Formula & Space group & Theory & Remark & Formation energy from the elements [eV per atom] & experiment \\
\hline
B1 CsF & - & MS2 & - & -2.6 & formation enthalpy = -127 kcal/mol (rock salt) \\
Cs2HgSn3Se8 & P2_12_12_1 & r2SCAN+rVV10 & - & -0.7 & - \\
ZnSc2S4 thiospinel & - & optB88-vdW & - & -1.7 & - \\
Li2Pt3B & P4332 & vdW-DF2 & - & -0.6 & - \\
rock-salt EuSe & Fm-3m & HSE06+D3 & - & -2.4 & formation enthalpy = -450.4 kJ/mol (298 K) \\
α-Bi2O2(SeO3) & - & r2SCAN+D3 & - & -1.2 & formation enthalpy = -959.49 kJ/mol (298.15 K, determinations scatter widely, none recommended, calorimetry) \\
gamma-Bi2WO6 & - & HSE06, corrected for spin-orbit coupling & - & -1.5 & formation enthalpy = -1441 kJ/mol (oxide-melt solution calorimetry) \\
zinc-blende AlP & - & PET-OMATPES (a learned potential that was trained on r2SCAN), at its own relaxed structure and not DFT's & - & -0.7 & formation enthalpy = -0.865 eV/atom (zinc blende, 298 K) \\
α-GaF3 & - & DFT-PBE & - & -2.6 & formation enthalpy = -278 kcal/mol (single crystal, 298 K) \\
Tl4CdI6 & P4/mnc & optB88-vdW & - & -0.7 & - \\
Li2O & Fm-3m & PBE0 & - & -1.9 & formation enthalpy = -142.6 kcal/mol (anti-fluorite, 298 K) \\
atokite (Pd3Sn) & - & DFT-PBE & - & -0.5 & - \\
B20 OsSi & - & revTPSS & - & -0.4 & formation enthalpy = -65.2 kJ/mol, or -0.338 eV/atom (298 K) \\
SrHI3O9 & P2_1/c & optB88-vdW & - & -1.0 & - \\
tetragonal Cd3P2 & - & r2SCAN+D4 & - & -0.1 & formation enthalpy = -100.9 kJ/mol (298 K) \\
orthorhombic Ag2SO4 & - & MS2 & - & -0.8 & formation enthalpy = -715 kJ/mol (orthorhombic, 298 K) \\
lacunar spinel GaV4S8 & F-43m & DFT-r2SCAN & - & -1.1 & - \\
sillenite Bi12TiO20 & - & r2SCAN+D3 & - & -1.5 & - \\
Lu5In3 & P6_3/mcm & rev-vdW-DF2 & - & -0.3 & - \\
Ta2NiS5 & Cmcm & BLYP & it relaxed far from the starting structure & -1.0 & - \\
orthorhombic Ta3N5 & - & r2SCAN+D3 & - & -1.3 & formation enthalpy = -849.8 kJ/mol (powder, high-temperature oxide melt drop solution calorimetry) \\
Ba3Zr2S7 & P42/mnm & DFT (LDA) & - & -2.0 & - \\
xenotime YPO4 & I41/amd & HSEsol & - & -3.3 & - \\
antifluorite Na2Te & - & PET-OMat (a learned potential that was trained on PBE), at its own relaxed structure and not DFT's & - & -0.9 & formation enthalpy = -82 kcal/mol (CaF2 type, 298 K) \\
CeVO4 & I4_1/amd & r2SCAN+D4 & - & -3.3 & - \\
TmAu3 & Pmmn & HSE06, corrected for spin-orbit coupling & - & -0.7 & - \\
Cs2Ag2TiS4 & P42/mcm & DFT-r2SCAN & - & -1.2 & - \\
CaZn2N2 & P-3m1 & r2SCAN0 & - & -0.5 & - \\
BiCdO2Cl & P2_1/m & B3LYP & it relaxed far from the starting structure & -1.3 & - \\
demicheleite-(Cl) (BiSCl) & - & HSEsol & - & -0.7 & formation enthalpy = -207.5 kJ/mol (powder, 298 K, decomposition pressure measurements) \\
wulfenite (PbMoO4) & I4_1/a & rev-vdW-DF2 & - & -1.9 & formation enthalpy = -1052 kJ/mol (solution calorimetry) \\
Hg3AsS4Cl & P6_3mc & HSE06+D3 & - & -0.3 & - \\